Simulation summary

According to r2SCAN meta-GGA, Na6O8SiW (space group P2) (ε_biax = +0.5% in the (100) plane) has a computed band-gap energy of 3.43 eV.
According to PBE0, orthorhombic HNaO (relaxed from P21/m) has a computed band-gap energy of 5.26 eV.
At the DFT (PBE) level, In3LuMgTl3 (space group P-4m2) (ε_biax = -0.5% in the (001) plane) shows a computed band-gap energy of 0.00 eV.
According to GW (G0W0 from PBE), C4Si3Sn (space group P-43m) has a computed band-gap energy of 2.46 eV.
At the rSCAN level, Ge2Pt (space group Pnnm) (ε_biax = +2% in the (001) plane) shows a computed band-gap energy of 0.00 eV. When unstrained Ge2Pt (Pnnm) is measured, the band gap is 0 eV (metallic, no gap).
At the PBE0@PBE level, HfZr3O8 (space group P-4m2) (+3% biaxial strain in the (001) plane) shows a computed band-gap energy of 6.27 eV.
According to SCAN, N2TaV (space group P-6m2) (ε_biax = +2.4% in the (10-10) plane) has a computed band-gap energy of 0.00 eV.
At the r2SCAN meta-GGA level, Pt4GeSn (space group P-6m2) shows a computed band-gap energy of 0.00 eV.
According to WC, AgCuPdSn (space group F-43m) has a computed band-gap energy of 0.00 eV.
At the SCAN level, AgTa (space group Cmmm) shows a computed band-gap energy of 0.00 eV.
According to r2SCAN meta-GGA, Ag2Nb2O3Se3 (space group R3) (4 GPa) has a computed band-gap energy of 0.00 eV.
According to DFT (PBEsol), GaInP2 (space group Cm) (+1.5% axial strain in the [100] direction) has a computed band-gap energy of 0.65 eV. As measured, unstrained GaInP2 (alloy, F-43m) has a band gap of 1.9 eV (295 K).